Simulation summary

- Ag-Cu-Al compound AgCuAl in #44, at p = 3 GPa: DFT-PBEsol density of electronic states g(E) within roughly 0.2 eV on either side of the Fermi level 0.221 states/eV per atom, ⟨vF⟩ 11.02 10⁵ m/s
- L12 NiFe3, ε_biax = -1.2% in the (111) plane: DFT-PBEsol density of electronic states g(E) within roughly 0.2 eV on either side of the Fermi level 1.473 states/eV per atom, DOS spin polarization near EF 24.47 %, largest local magnetic moment (spin contribution) 1.729 μB, average of the two in-plane principal stresses (tension taken as positive) -5.126 GPa
- MoTaS2Se2 in #156: PBE+D3(BJ) density of electronic states g(E) within roughly 0.2 eV on either side of the Fermi level 0.432 states/eV per atom
- Pd-Ni compound PdNi in #166: DFT (LDA) density of electronic states g(E) within roughly 0.2 eV on either side of the Fermi level 1.657 states/eV per atom, ⟨vF⟩ 2.844 10⁵ m/s, DOS spin polarization near EF -76.31 %, largest local magnetic moment (spin contribution) 0.791 μB
- TlAuSeTe in #156, at p = 2 GPa: SCAN (remark: doubtful) density of electronic states g(E) within roughly 0.2 eV on either side of the Fermi level 0.301 states/eV per atom
- MnP-type NiSi in #62, at p = 3 GPa: DFT (r2SCAN) density of electronic states g(E) within roughly 0.2 eV on either side of the Fermi level 0.253 states/eV per atom, temperature of fusion (T_fus) 1310 K; vs experiment: NiSi (MnP type, Pnma) at ambient pressure: melting point 992 °C
- titanium niobium aluminum carbide (TiNbAlC) in #186: DFT (r2SCAN) density of electronic states g(E) within roughly 0.2 eV on either side of the Fermi level 0.336 states/eV per atom
- W2HfSi6 in C2/m, on the lattice of W2MoSi6: DFT-PBE density of electronic states g(E) within roughly 0.2 eV on either side of the Fermi level 0.209 states/eV per atom
- HfGeSi in #43: AM05 density of electronic states g(E) within roughly 0.2 eV on either side of the Fermi level 0.305 states/eV per atom
- α-Co, ε_biax = +0.8% in the (0001) plane: DFT (r2SCAN) density of electronic states g(E) within roughly 0.2 eV on either side of the Fermi level 0.772 states/eV per atom, ⟨vF⟩ 3.599 10⁵ m/s, DOS spin polarization near EF -67.49 %, largest local magnetic moment (spin contribution) 1.901 μB, strain energy Es 1.992 meV atom⁻¹, average of the two in-plane principal stresses (tension taken as positive) 3.852 GPa; vs experiment: unstrained Co (P63/mmc): ordered moment 1.72 μB (for Co, 0 K, neutron diffraction)
- PbSTe, freestanding sheet: DFT-PBEsol density of electronic states g(E) within roughly 0.2 eV on either side of the Fermi level 0.885 states/eV per atom
- Ni-Pt compound NiPt in #141, same cell size and shape as NiCu: LAK density of electronic states g(E) within roughly 0.2 eV on either side of the Fermi level 0.787 states/eV per atom, ⟨vF⟩ 3.742 10⁵ m/s, DOS spin polarization near EF -62.18 %, largest local magnetic moment (spin contribution) 0.830 μB; vs experiment: unstrained Ni0.5Pt0.5 (alloy, Fm-3m): ordered moment 0.28 μB (for Ni, magnetic diffuse neutron scattering)
- molybdenum cobalt boride (MoCo2B4) in #71, -3% [001] uniaxial strain, lateral dimensions fixed: DFT-PBE density of electronic states g(E) within roughly 0.2 eV on either side of the Fermi level 0.262 states/eV per atom, strain energy Es 15.32 meV atom⁻¹, σ (uniaxial, tension positive) -20.51 GPa
- HfMoCSi in R3m, on the lattice of TiMoCSi: DFT (LDA) density of electronic states g(E) within roughly 0.2 eV on either side of the Fermi level 0.562 states/eV per atom, ⟨vF⟩ 3.806 10⁵ m/s
- LuZnTlC2 in P-4m2: DFT-PBE (remark: doubtful) density of electronic states g(E) within roughly 0.2 eV on either side of the Fermi level 0.297 states/eV per atom
- Fe-Co compound Fe5Co2 in #69, ε_biax = +0.8% in the (001) plane: DFT (r2SCAN) density of electronic states g(E) within roughly 0.2 eV on either side of the Fermi level 0.415 states/eV per atom, DOS spin polarization near EF -39.82 %, largest local magnetic moment (spin contribution) 2.692 μB
- Ti-Co-Cu-Al compound TiCoCuAl in #47, same cell size and shape as TiCoPtAl: DFT-PBEsol density of electronic states g(E) within roughly 0.2 eV on either side of the Fermi level 0.904 states/eV per atom, ⟨vF⟩ 2.943 10⁵ m/s, largest local magnetic moment (spin contribution) 0.000 μB
- tantalum titanium carbide (Ta3Ti2C5) in #12, uniaxial [010] strain of +0.75%: DFT-PBEsol density of electronic states g(E) within roughly 0.2 eV on either side of the Fermi level 0.299 states/eV per atom, strain energy Es 1.071 meV atom⁻¹, σ (uniaxial, tension positive) 4.977 GPa
- Hg4CdSeTe4 in #166: r2SCAN+D3(BJ) (remark: doubtful) density of electronic states g(E) within roughly 0.2 eV on either side of the Fermi level 0.474 states/eV per atom
- palladium germanide (PdGe) in #194: rVV10 density of electronic states g(E) within roughly 0.2 eV on either side of the Fermi level 0.561 states/eV per atom
- fluorite-type Sn2Pt: WC density of electronic states g(E) within roughly 0.2 eV on either side of the Fermi level 0.355 states/eV per atom, ⟨vF⟩ 8.780 10⁵ m/s
- molybdenum cobalt silicide (MoCoSi) in #216: DFT (r2SCAN) density of electronic states g(E) within roughly 0.2 eV on either side of the Fermi level 0.997 states/eV per atom, ⟨vF⟩ 1.997 10⁵ m/s, DOS spin polarization near EF 84.84 %, largest local magnetic moment (spin contribution) 0.490 μB
- Pb2Si3C3Sn2 in #156: DFT (r2SCAN) density of electronic states g(E) within roughly 0.2 eV on either side of the Fermi level 0.300 states/eV per atom
- cadmium mercury oxide (CdHgO2) in #123: PBE+D3(BJ) density of electronic states g(E) within roughly 0.2 eV on either side of the Fermi level 0.169 states/eV per atom, ⟨vF⟩ 3.534 10⁵ m/s